DFT results

Ca2BiTaO6 (P4/mmm) by DFT (LDA) => E_form -2.48 eV/atom
potassium tetrafluorocuprate(II) (K₂CuF₄) (#12) by DFT (PBE) => E_form -2.21 eV/atom
ThVB4 (Cmmm) by DFT (PBEsol) => compression modulus 225 GPa
SnSi₄C₃Ge₂ (#119) by DFT (PBE) => E_form 0.42 eV/atom
ZrTiNbN3 (Imm2) by DFT (PBEsol) => DOS within ~0.2 eV of E_F 0.405 states/eV per atom
cubic antiperovskite Ca₃PbO by AM05 => atomic volume 22.3 Å^3/atom [measured: volume 22.77 Å³/atom (diffraction)]
MgCd₂ZnO₄ (#6), +2% strain applied along the [001] axis by HSE06@PBE => computed electronic band gap 2.00 eV
In₃Al₂NP₄ (#160) by DFT (PBEsol) => atomic volume 21.2 Å^3/atom
PbPS₃, free-standing 2D crystal, ε_biax = +4% in plane by DFT (PBE) => ionization energy 6.07 eV
TaNb₂N₃ (#187) by LAK => computed electronic band gap 0.00 eV
PbZnTe₂ (#166), at the lattice parameters of CdZnTe₂ by DFT (PBE) => DOS within ~0.2 eV of E_F 0.212 states/eV per atom, mean Fermi velocity ⟨v_F⟩ 6.418 10⁵ m/s
IrSn4 (Ccce), -1.5% biaxial strain in the (001) plane by DFT (r2SCAN) => mean in-plane stress σ_∥ (positive = tensile) -1.867 GPa
Sc₅AlN₆ (#157), at the lattice parameters of Ga₅AlN₆ by DFT (r2SCAN) => CBM effective mass 1.00 m_0
Ga₂AlP₂Sb (#44), -2.25% biaxial strain in (001), no Poisson relaxation by DFT (PBEsol) => computed electronic band gap 0.73 eV
hafnium nitride iodide (HfNI), free-standing 2D crystal, ε_biax = +1% in plane by optB88-vdW => ionization energy 5.41 eV
TaNbW2 (P2/m) by WC (remark: doubtful: it includes the strain energy of another functional's geometry) => E_form -0.06 eV/atom
VSnSe₄ (#10), -3% strain applied along the [010] axis by rVV10 => atomic volume 23.9 Å^3/atom
La₂BiAlO₆ (#123) by MACE-MPA-0 (machine-learned potential) => lowest q = 0 optical phonon frequency ν_opt (minus sign if imaginary) -261.4 1/cm
FePtPd₂Ni₄ (#99) by EAM (force field) => elastic constant C44 93.70 GPa, Poisson's ratio from the Hill-averaged bulk and shear moduli 0.352, longitudinal wave speed c_L in a polycrystal 4.609 km/s, polycrystalline transverse sound velocity 2.200 km/s, θ_D^el 318.8 K
Mg₂CdZnO₄ (#160), at 1.5 GPa by WC => computed lowest direct bandgap 1.544 eV
MgGa₂SiO₆ (#187), at 4.5 GPa by DFT (PBE) => computed electronic band gap 0.81 eV
WMoO₆ (#35), -1.5% strain applied along the [001] axis by WC => computed lowest direct bandgap 1.300 eV
CsScMnF₆ (#74) by PBE+U => atomic volume 18.5 Å^3/atom
NaCaIn3P4 (P-43m) by MS2 => computed electronic band gap 0.81 eV